Compound & Symmetry & Case & Method & Remark & Result & measured \\
\hline
tetragonal GdRu$_{2}$Ge$_{2}$ & I4/mmm & constrained to the GdFe$_{2}$Ge$_{2}$ lattice & DFT-r2SCAN & doubtful & spin polarization ratio near the Fermi energy -4.92 % & - \\
rhombohedral Ba$_{2}$Zr$_{2}$V$_{3}$O$_{12}$ & R$\bar{3}$ & - & DFT-PBEsol & doubtful: the average over energy may be far from the value at the Fermi level itself, and can even change the other way & spin polarization ratio near the Fermi energy 94.68 % & - \\
cubic MnPtSb & P$\bar{4}$3m & - & SCAN & - & spin polarization ratio near the Fermi energy -9.63 %; maximum spin magnetic moment on a single atom 4.127 μ_B & MnPtSb (F-43m): ordered moment 4.02 μB (for Mn, the spin part alone, by x-ray magnetic circular dichroism) \\
Sr₃HfRuO₇ & I4mm & -0.8% biaxial strain in the (001) plane & DFT-PBE & - & spin polarization ratio near the Fermi energy -37.89 %; maximum spin magnetic moment on a single atom 1.376 μ_B; E$_{strained}$ − E$_{unstrained}$ 1.451 meV/atom; avg. in-plane stress (+ = tension) -2.111 GPa & - \\
lacunar spinel Mo$_{4}$GaSe$_{8}$ & - & ε$_{biax}$ = +1.6% in the (001) plane & DFT-PBEsol & doubtful: the smearing may have much effect on the result & spin polarization ratio near the Fermi energy -20.62 %; maximum spin magnetic moment on a single atom 0.169 μ_B & - \\
GaVSe4 & Cmmm & - & DFT-PBEsol & doubtful & spin polarization ratio near the Fermi energy 32.85 % & - \\
trigonal TiSi$_{2}$C$_{2}$Sn & P3m1 & - & rSCAN & doubtful & spin polarization ratio near the Fermi energy 61.24 % & - \\
cubic Li₂DyIn & Fm-3m & - & r2SCAN+rVV10 & - & spin polarization ratio near the Fermi energy -88.35 %; maximum spin magnetic moment on a single atom 4.512 μ_B & - \\
cubic Li₂ErIn & Fm-3m & - & DFT (LDA) & - & spin polarization ratio near the Fermi energy -91.48 %; maximum spin magnetic moment on a single atom 2.399 μ_B & - \\
monoclinic LiP$_{2}$VSe$_{6}$ & C2 & - & rev-vdW-DF2 & - & spin polarization ratio near the Fermi energy 100 %; maximum spin magnetic moment on a single atom 1.814 μ_B & - \\
trigonal MoCoNi & P3m1 & - & DFT-PBEsol & doubtful & spin polarization ratio near the Fermi energy -11.33 % & - \\
anti-ThCr2Si2-type Er$_{2}$BiO$_{2}$ & - & under 12 GPa & rSCAN & - & spin polarization ratio near the Fermi energy -94.52 %; maximum spin magnetic moment on a single atom 2.805 μ_B & - \\
tetragonal Sr$_{2}$RuBiO$_{6}$ & P4/mmm & constrained to the Sr$_{2}$RuNbO$_{6}$ lattice & DFT-PBEsol & doubtful & spin polarization ratio near the Fermi energy -20.83 % & - \\
orthorhombic Zr$_{2}$VPd$_{3}$Si$_{3}$ & Amm2 & - & DFT-PBE & doubtful & spin polarization ratio near the Fermi energy 17.19 % & - \\
VSnSe$_{4}$ & - & two-dimensional (2D) nanosheet & WC & doubtful & spin polarization ratio near the Fermi energy 56.01 %; maximum spin magnetic moment on a single atom 1.091 μ_B & - \\
tetragonal Pb₂RuSnO₆ & P4/mmm & - & DFT-PBEsol & doubtful & spin polarization ratio near the Fermi energy 5.65 %; maximum spin magnetic moment on a single atom 0.866 μ_B & - \\
cubic V$_{4}$AlSe$_{8}$ & F$\bar{4}$3m & - & DFT-PBEsol & doubtful: the average over energy may be far from the value at the Fermi level itself, and can even change the other way & spin polarization ratio near the Fermi energy -22.14 % & - \\
hexagonal TiReS$_{2}$Se$_{2}$ & P$\bar{6}$m2 & under 6 GPa & PBE+D3(BJ) & - & spin polarization ratio near the Fermi energy 17.87 %; maximum spin magnetic moment on a single atom 0.182 μ_B & - \\
Zr3V3C4 & P3m1 & - & optB88-vdW & - & spin polarization ratio near the Fermi energy 19.11 %; maximum spin magnetic moment on a single atom 0.860 μ_B & - \\
monoclinic Li$_{2}$FeO$_{3}$ & C2/m & - & DFT-PBEsol & doubtful: the average over energy may be far from the value at the Fermi level itself, and can even change the other way & spin polarization ratio near the Fermi energy -99.58 % & - \\
cubic CaVO$_{3}$ & Pm$\bar{3}$m & - & SCAN & doubtful & spin polarization ratio near the Fermi energy 72.97 %; maximum spin magnetic moment on a single atom 0.943 μ_B & - \\
HfVTi2O8 & Cmm2 & -0.5% biaxial strain in the (100) plane & DFT-PBEsol & doubtful & spin polarization ratio near the Fermi energy 93.13 % & - \\
tetragonal Pb$_{2}$FeNbO$_{6}$ & P4/mmm & +2.4% biaxial strain parallel to (001), zero out-of-plane strain & DFT-PBE & not the ground state & spin polarization ratio near the Fermi energy -45.78 %; maximum spin magnetic moment on a single atom 3.638 μ_B; avg. in-plane stress (+ = tension) 7.786 GPa & unstrained PbFe0.5Nb0.5O3 (alloy, rhombohedral perovskite, R3): ordered moment 2.55 μB (polycrystal, for Fe, 4.2 K, neutron diffraction) \\
tetragonal Ba$_{2}$Mn$_{3}$As$_{2}$O$_{2}$ & I$\bar{4}$m2 & -2% [110] uniaxial strain & revPBE & doubtful & spin polarization ratio near the Fermi energy -52.30 % & - \\
tetragonal LaYV$_{2}$O$_{6}$ & P4/mmm & - & DFT-PBE & not the ground state; doubtful & spin polarization ratio near the Fermi energy 52.42 %; maximum spin magnetic moment on a single atom 0.859 μ_B & - \\
monoclinic MnFe$_{3}$Co$_{4}$ & Cm & - & DFT-PBEsol & - & spin polarization ratio near the Fermi energy -28.44 %; maximum spin magnetic moment on a single atom 2.589 μ_B & - \\
tetragonal HfVN$_{2}$ & P4/mmm & - & WC & doubtful & spin polarization ratio near the Fermi energy 36.57 %; maximum spin magnetic moment on a single atom 0.790 μ_B & - \\
orthorhombic Fe$_{5}$Co$_{2}$ & Fmmm & ε$_{biax}$ = +2.4% in the (001) plane & DFT-PBEsol & - & spin polarization ratio near the Fermi energy -24.58 %; maximum spin magnetic moment on a single atom 2.507 μ_B; avg. in-plane stress (+ = tension) 7.585 GPa & - \\
VS$_{2}$ & - & two-dimensional (2D) nanosheet, uniaxially strained in-plane by -1.5%, normal to a shortest lattice vector & DFT-PBEsol & - & spin polarization ratio near the Fermi energy -6.07 %; maximum spin magnetic moment on a single atom 0.666 μ_B; E$_{strained}$ − E$_{unstrained}$ 2.027 meV/atom; uniaxial stress (tension positive) -1.474 N/m & - \\
Fe2CoPt & Cmmm & - & DFT-PBEsol & doubtful & spin polarization ratio near the Fermi energy -56.24 % & - \\
tetragonal Ca$_{3}$Fe$_{2}$O$_{6}$ & I4/mmm & constrained to the Sr$_{3}$Fe$_{2}$O$_{6}$ lattice & DFT (LDA) & - & spin polarization ratio near the Fermi energy -50.89 %; maximum spin magnetic moment on a single atom 2.842 μ_B & - \\
orthorhombic BaCoSO & Cmcm & +0.75% [010] uniaxial strain & DFT-PBEsol & doubtful & spin polarization ratio near the Fermi energy -47.35 % & - \\